Computed values

Sc2NiAs (Amm2) | GGA-PBEsol (remark: without LO-TO splitting) | highest optical phonon frequency at Γ: 264 cm-1
La1 Mg2 O6 Ta1 (R3̄) | r2SCAN+rVV10 (remark: doubtful) | electron effective mass m*: 1.13 m0
Zr2AgSi (P4/mmm), on the lattice of Zr2AgAl | OFR2 | mean density of states in a window of roughly ±0.2 eV centred on EF: 0.787 states/eV per atom | average vF: 3.648 10⁵ m/s
La2 Ni1 Pt1 Zn4 (Amm2) | r²SCAN | density ρ: 8.496 g/cm3 | mean nearest-neighbor separation: 2.605 Å | cell length a: 7.538 Å | unit cell dimension b: 4.141 Å | lattice parameter c: 9.933 Å | avg. NN distance at the Ni site (9 neighbors): 2.683 Å
GeZr2S3Se3 (P3m1) | GGA-PBEsol (remark: doubtful: it includes the strain energy of another functional's geometry) | ΔHf: -1.07 eV atom⁻¹
PtAg3 (Pm-3m), +2% biaxial strain in the (111) plane | HSE | mean density of states in a window of roughly ±0.2 eV centred on EF: 0.243 states/eV per atom | energy relative to the unstrained structure: 7.556 meV per atom | mean in-plane normal stress in the tension-positive convention: 3.594 GPa
ScInY2N4 (Cm) | PBEsol on HSE06 bands + spin-orbit coupling | isotropically averaged electron mobility μe at 300 K: 216.2 cm² V⁻¹ s⁻¹ | μh (300 K, directional average): 52.67 cm² V⁻¹ s⁻¹
Se3 Y2 (C2/m), +1.5% (001) biaxial strain | PET-OMat-S (machine-learned potential) | energy relative to the unstrained structure: 3.318 meV per atom | mean in-plane normal stress in the tension-positive convention: 1.195 GPa
F4 Fe1 Li1 (Cmmm) | HSE | cell length a: 6.396 Å | unit cell dimension b: 6.796 Å | lattice parameter c: 3.060 Å | density ρ: 3.465 g/cm3 | mean nearest-neighbor separation: 1.936 Å
ordered Al₀.₅Ga₀.₅N (R3̄m) | DFT-LDA | V/N: 8.7 A^3/atom
Mo6 Nb1 W3 (Amm2) | GGA-PBEsol (remark: doubtful: it relaxed to a cell whose proportions differ from the given one's by over 8%) | mean density of states in a window of roughly ±0.4 eV centred on EF: 0.529 states/eV per atom | isotropic shear modulus μ (Hill approximation): 130.2 GPa | Young's modulus E in the Hill approximation: 338.7 GPa | maximum phonon frequency at Γ (simulation cell): 270.4 cm-1 | energy of mixing ΔE_mix (reference states: W₂Mo₃ and Nb₂Mo₃, both in space group I4/mmm): -10.16 meV per atom | Poisson's ratio (Voigt–Reuss–Hill average): 0.301
RbTaO3 (Pm-3m), on the lattice of KTaO3 | HSE06+BSE | RI at 589 nm (incl. excitons): 2.411
In5GaN6 (P3m1) | r²SCAN | ΔHf: -0.15 eV atom⁻¹
Ba2CdWO6 (I4/m) | r²SCAN (remark: doubtful) | direction-averaged hole mass mh (harmonic mean): 0.854 m0
Si4GeSn3 (Pmm2) | r²SCAN | V/N: 25.5 A^3/atom
Pt1 Se6 Sn2 (P3̄1m), +0.75% (0001) biaxial strain | r2SCAN+rVV10 | ε⊥ (normal to the (0001) plane): -0.811 %
Fr1 In1 O2 (I4̄2d), -2% uniaxial strain parallel to [100] | SCAN+rVV10 | energy relative to the unstrained structure: 1.941 meV per atom | uniaxial stress (+ tensile, − compressive): -1.284 GPa
O3 Sr1 Ti1 (R3̄), -1.5% (101̄0) biaxial strain | GGA-PBEsol | energy relative to the unstrained structure: 3.798 meV per atom | mean in-plane normal stress in the tension-positive convention: -3.154 GPa
Rh3Si (P4/mmm) | GGA-PBEsol | net magnetization: 0.22 μB per atom
Ag2 Li1 Pd1 Zr8 (I4/mmm) | PET-OMat-S (machine-learned potential) | V/N: 20.9 A^3/atom
K2 Nb1 O6 Ru1 (Fm3̄m) | MACE-MPA-0 (machine-learned potential) | longitudinal wave speed cL in a polycrystal: 7.464 km/s | polycrystalline shear wave velocity: 4.144 km/s | elastic-constant Debye temperature TD: 587.6 K
As1 Cd1 Sc1 Se1 (R3m) | TPSS | calculated lowest direct band-gap energy E_dir: 1.994 eV
Ca2 Cu1 O3 (Immm), +2% (100) biaxial strain | CHGNet 0.3.0 (machine-learned potential) | V/N: 13.2 A^3/atom [lab value: unstrained Ca2 Cu1 O3 (Immm): volume = 12.56 Å³/atom (diffraction)]
Mo1 N1 V1 (P4/nmm) | HSE | V/N: 10.8 A^3/atom
15R-SiC (R3m), under 15 GPa pressure | HSE | calculated bandgap: 2.87 eV [lab value: SiC (15R, R3m) at ambient pressure: band gap = 3.0 eV (indirect)]
ordered GaTe₀.₅S₀.₅ (P6₃mc), +2.4% (0001) biaxial strain | MACE-MPA-0+D3(BJ) (machine-learned potential) | V/N: 26.7 A^3/atom
Au3 Ca1 Mg2 (P4/mmm) | PET-OMat-S (machine-learned potential) | lowest ω_opt(Γ) (< 0 if imaginary): 49.82 cm-1
Bi2 O2 Se1 (I4/mmm) | DFT-LDA | lowest ω_opt(Γ) (< 0 if imaginary): 61.19 cm-1
Al1 Cu1 Ni1 Zn1 (P4mm), constrained to the PdCuZnAl lattice | r²SCAN | mean density of states in a window of roughly ±0.2 eV centred on EF: 0.350 states/eV per atom | average vF: 8.131 10⁵ m/s | isotropically averaged Drude plasma energy: 7.302 eV | intraband plasma frequency ωp (E ∥ ab): 7.339 eV | ħω_p,c: 7.228 eV | (ρλ)_avg over directions: 8.360 10⁻¹⁶ Ω m²
ordered AlP₀.₇₅Sb₀.₂₅ (I4̄2m) | GGA-PBEsol | ΔHf: -0.43 eV atom⁻¹
Ge2 In1 La1 (P3̄m1) | r²SCAN | ΔHf: -0.57 eV atom⁻¹
Au1 Br2 Cl4 Fr2 Sc1 (I4/mmm) | AM05 | ΔHf: -1.54 eV atom⁻¹